Computed values

Ag6Co in R-3 by r²SCAN -> cell volume per atom 16.6 A^3/atom
Nb12WO33 in C2, -0.5% biaxial strain parallel to (100) by GGA-PBEsol -> cell volume per atom 13.7 A^3/atom
InS in P63/mmc, at 8 GPa by rev-vdW-DF2 -> cell volume per atom 22.8 A^3/atom; vs measured: InS (Pnnm) at ambient pressure: volume 23.29 Å³/atom (diffraction)
ordered Rb2Na0.5Li0.5BP2 in Cm by WC -> cell volume per atom 27.3 A^3/atom
HfN in P6_3/mmc, -2.25% strain applied along the [0001] axis by HSE -> cell volume per atom 11.4 A^3/atom; vs measured: unstrained HfN (Fm-3m): volume 11.53 Å³/atom (diffraction)
Y2Cr2C3 in C2/m by MS-B86bl -> cell volume per atom 13.5 A^3/atom
Zn3MnO4 in Pmmm by GGA-PBEsol -> cell volume per atom 9.9 A^3/atom
CoRh3P4S4 in R3 by r²SCAN -> cell volume per atom 14.7 A^3/atom
Au12Zn3Cu in Im-3m, -1.2% biaxial strain parallel to (001) by GGA-PBEsol -> cell volume per atom 16.3 A^3/atom
HgPbF6 in P-3 by SevenNet-0 (machine-learned potential) -> cell volume per atom 18.8 A^3/atom
C4H6O2S2 in P-1, P = 4.5 GPa by PET-MAD-S 1.6+D3(BJ) (machine-learned potential) -> cell volume per atom 8.7 A^3/atom; vs measured: C4H6O2S2 (P-1) at ambient pressure: volume 10.92 Å³/atom (153 K, diffraction)
CuO in R3m, +0.8% biaxial strain parallel to (0001) by r²SCAN -> cell volume per atom 11.2 A^3/atom; vs measured: unstrained CuO (C2/c): volume 10.11 Å³/atom (diffraction)